DFT results

[r²SCAN] Si1 Ta2 W1 [P4₂/nbc, No. 133]: V/N = 16.1 Å³ per atom
[r2SCAN+rVV10] Ir1 Nd6 Te5 [C2/m, No. 12]: V/N = 31.6 Å³ per atom
[r²SCAN] Li1 O23 Sc1 Zr11 [P1, No. 1]: V/N = 11.8 Å³ per atom
[HSE06] Al2 Mg3 N4 [P6₃/mmc, No. 194]: V/N = 11.4 Å³ per atom
[r²SCAN] Ag1 As6 Pd2 [Pca2₁, No. 29]: V/N = 19.0 Å³ per atom
[r²SCAN] Ge1 O4 Sn1 [P2/c, No. 13]: V/N = 10.5 Å³ per atom
[r2SCAN+rVV10] Na5O2(OH) [Cmc21]: V/N = 13.1 Å³ per atom
[r2SCAN+rVV10] Ge1 Mg10 Te12 [P3, No. 143]: V/N = 33.7 Å³ per atom
[r²SCAN] Rh7CuGe8 [Pm]: V/N = 15.1 Å³ per atom
[HSEsol] YPaO4 [R-3m]: V/N = 12.8 Å³ per atom
[r2SCAN+rVV10] B8 Hf3 O24 Si1 Sr4 [R-3, No. 148]: V/N = 11.5 Å³ per atom
[r2SCAN+U+rVV10] black dioptase (copper metasilicate): V/N = 15.5 Å³ per atom [measured: volume 15.50 Å³/atom (diffraction)]
[r²SCAN] brucite Mg(OH)2 [P-3m1]: V/N = 8.0 Å³ per atom [measured: volume 8.15 Å³/atom (diffraction)]
[r²SCAN] Al1 B4 Fe2 [Immm, No. 71]: V/N = 8.2 Å³ per atom
[r2SCAN+U+rVV10] F1 Fe1 N1 O3 [Pna2₁, No. 33]: V/N = 12.9 Å³ per atom
[r2SCANh] Cu6Te3S [R3c]: V/N = 18.9 Å³ per atom
[r²SCAN] Al1 Nb1 O3 [P-6m2, No. 187]: V/N = 10.2 Å³ per atom
[r2SCAN+rVV10] KSr2Cr4P4 [P4mm]: V/N = 22.5 Å³ per atom
[HSE06] Cs2CuAsSe4 [I-4]: V/N = 32.5 Å³ per atom
[r2SCAN+rVV10] aluminum diboride [P6/mmm, No. 191]: V/N = 8.4 Å³ per atom
[r²SCAN] Ga2 Os2 Zn1 [I4/mmm, No. 139]: V/N = 13.9 Å³ per atom
[HSE06] Ba1 Cu2 Ge1 S2 Se2 [P3₁21, No. 152]: V/N = 23.6 Å³ per atom
[r2SCAN+rVV10] Cd1 In4 Li4 S6 Se4 Zn1 [P2₁/m, No. 11]: V/N = 23.8 Å³ per atom
[r²SCAN] Nb10 O19 Ra5 [I4/mmm, No. 139]: V/N = 14.3 Å³ per atom